DFT results

Calculations on A15 Cr3Ru (Pm-3n) with PBEsol yield an E_f of 0.1 eV per atom. Calculations on B2 CuTi (No. 221) with WC yield an E_f of -0.1 eV per atom. As measured, CuTi (P4/nmm) has a formation enthalpy of -22.25 kJ/mol (calorimetry).